| formula | space group | system | method | remark | calculated band gap E$_g$ [eV] | measured |
|---|---|---|---|---|---|---|
| HfSn2PtS8 | C2/m | - | HSE06 | - | 1.59 | - |
| PF3 | Ama2 | at 2 GPa | evGW0@PBEsol | - | 10.08 | - |
| MoRh$_6$Ga | No. 123 | [100] axis strained uniaxially by +1.2% | HSE06 | - | 0.00 | - |
| InSb$_2$Al$_2$P$_5$ | No. 20 | - | r2SCAN | - | 0.00 | - |
| TaPtSi | No. 62 | - | r2SCAN+rVV10 | - | 0.00 | - |
| Mg$_3$Zr$_2$TaZn$_3$Sn$_3$ | No. 2 | P$\bar{1}$ atomic arrangement with 67% mixed pairs | PBEsol | - | 0.00 | - |
| CuMoF6 | R-3 | - | WC | - | 0.00 | - |
| CoNiCl$_6$ | No. 162 | uniaxial [0001] strain of +3%, laterally clamped | LDA | - | 0.00 | - |
| Zn$_3$Pb$_5$Se$_4$Te$_4$ | No. 8 | - | AM05 | - | 0.83 | - |
| Ru$_2$SiGe | No. 4 | - | HSE06 | - | 0.65 | RuSi0.5Ge0.5 (alloy, P213): band gap 0.2 eV (electrical transport) |
| Y6WO12 | R-3 | +1% uniaxial strain along [0001] | HSE06 | - | 4.66 | - |
| Pb2SeTe | - | sheet | GW (G0W0@r2SCAN) | - | 1.84 | - |
| C$_{32}$H$_{22}$CuN$_8$O$_4$S$_4$ | No. 1 | at a pressure of 2 GPa | PBEsol+DMFT | - | 0.00 | - |
| NbV$_2$C | No. 63 | - | PBEsol+DMFT | - | 0.00 | - |
| UNiSn$_2$ | No. 129 | - | HSE06 | not the ground state | 0.00 | - |
| NaCaCoH$_6$ | No. 216 | using the NaSrCoH$_6$ cell parameters | TASK | - | 2.77 | - |